Calculated properties

Ti<sub>3</sub>Mn<sub>2</sub>Fe (P4/mmm, #123) | r2SCAN meta-GGA (remark: doubtful; without LO-TO splitting) | ω<sub>max</sub>(Γ): 277 cm-1
MoNb<sub>2</sub>S<sub>6</sub> (R-3, #148) | rVV10 (remark: without LO-TO splitting) | ω<sub>max</sub>(Γ): 385 cm-1
Sn<sub>3</sub>STe<sub>5</sub> (P3m1, #156) | rVV10 (remark: without LO-TO splitting) | ω<sub>max</sub>(Γ): 161 cm-1
CdZn<sub>3</sub>Te<sub>4</sub> (Pmm2, #25) | DFT (PBEsol) (remark: without LO-TO splitting) | ω<sub>max</sub>(Γ): 186 cm-1
spinel MgV2O4 (Fd-3m), +1.6% uniaxial strain along [001] | DFT (PBEsol) (remark: not the ground state; without LO-TO splitting) | ω<sub>max</sub>(Γ): 670 cm-1
Ag<sub>4</sub>SnSb (P4/mmm, #123), +1.5% biaxial strain in the (110) plane | PET-MAD-S 1.6 (machine-learned potential) (remark: without LO-TO splitting) | ω<sub>max</sub>(Γ): 138 cm-1
RbK₄AgSb₂ (R-3m, no. 166) | r2SCAN meta-GGA (remark: without LO-TO splitting) | ω<sub>max</sub>(Γ): 186 cm-1
SrHfCu<sub>4</sub>Al<sub>2</sub> (P-6m2, #187) | DFT (PBEsol) (remark: without LO-TO splitting) | ω<sub>max</sub>(Γ): 324 cm-1
In<sub>4</sub>N<sub>3</sub>As (Pmm2, #25) | r2SCAN meta-GGA (remark: without LO-TO splitting) | ω<sub>max</sub>(Γ): 531 cm-1
MgInAl (Imma, #74) | PET-OMAD-S (machine-learned potential) (remark: without LO-TO splitting) | ω<sub>max</sub>(Γ): 387 cm-1
HfZr<sub>2</sub>Au (P4/mmm, #123) | r2SCAN meta-GGA (remark: without LO-TO splitting) | ω<sub>max</sub>(Γ): 172 cm-1
Sr2ScTaO6 (P4/mmm), on the lattice of Ba2ScTaO6 | MACE-MPA-0 (machine-learned potential) (remark: without LO-TO splitting) | ω<sub>max</sub>(Γ): 753 cm-1
A-lanthanum oxide, +3% uniaxial strain along [11-20] | DFT (PBEsol) (remark: without LO-TO splitting) | ω<sub>max</sub>(Γ): 439 cm-1 [experiment: unstrained La2O3 (P-3m1): highest zone-centre phonon 408 cm⁻¹ (single crystal, Raman spectroscopy)]
RbF2 (I4/mmm), on the lattice of CsF2 | r2SCAN meta-GGA (remark: without LO-TO splitting) | ω<sub>max</sub>(Γ): 426 cm-1
zinc orthovanadate (P-1, #2), at 10 GPa | r2SCAN meta-GGA (remark: without LO-TO splitting) | ω<sub>max</sub>(Γ): 885 cm-1
wurtzite cadmium selenide (P6<sub>3</sub>mc, #186), +2% biaxial strain in the (10-10) plane | Stillinger-Weber (force field) (remark: without LO-TO splitting) | ω<sub>max</sub>(Γ): 254 cm-1
LaAuO<sub>3</sub> (R-3c, #167) | SevenNet-l3i5 (machine-learned potential) (remark: without LO-TO splitting) | ω<sub>max</sub>(Γ): 449 cm-1
NiZrF6 (Fm-3m), -0.75% biaxial strain in the (001) plane | PET-OMat-S (machine-learned potential) (remark: without LO-TO splitting) | ω<sub>max</sub>(Γ): 669 cm-1
germanium selenide (R-3m, #166), +1.2% shear strain between [1-100] and [11-20] | DFT-LDA (remark: without LO-TO splitting) | ω<sub>max</sub>(Γ): 256 cm-1 [experiment: unstrained GeSe (gamma, hexagonal layered, P63mc): highest zone-centre phonon 269 cm⁻¹ (Raman spectroscopy)]
VNi (P2<sub>1</sub>/m, #11), -0.8% uniaxial strain along [010] | r2SCAN meta-GGA (remark: without LO-TO splitting) | ω<sub>max</sub>(Γ): 311 cm-1
InCu<sub>2</sub>Sb (R-3m, #166) | r2SCAN meta-GGA (remark: without LO-TO splitting) | ω<sub>max</sub>(Γ): 156 cm-1
Zr3TaN (Pm-3m) | DFT (PBEsol) (remark: without LO-TO splitting) | ω<sub>max</sub>(Γ): 536 cm-1
Mg<sub>2</sub>CdZnTe<sub>4</sub> (Pmm2, #25), +2.25% shear strain between [010] and [100] | r2SCAN meta-GGA (remark: without LO-TO splitting) | ω<sub>max</sub>(Γ): 264 cm-1
Pb<sub>4</sub>SnSe<sub>5</sub> (C2/m, #12) | GFN1-xTB (tight binding) (remark: without LO-TO splitting) | ω<sub>max</sub>(Γ): 184 cm-1 [experiment: Pb0.8Sn0.2Se (alloy, Fm-3m): highest zone-centre phonon 49 cm⁻¹ (film, 300 K, infrared reflectance)]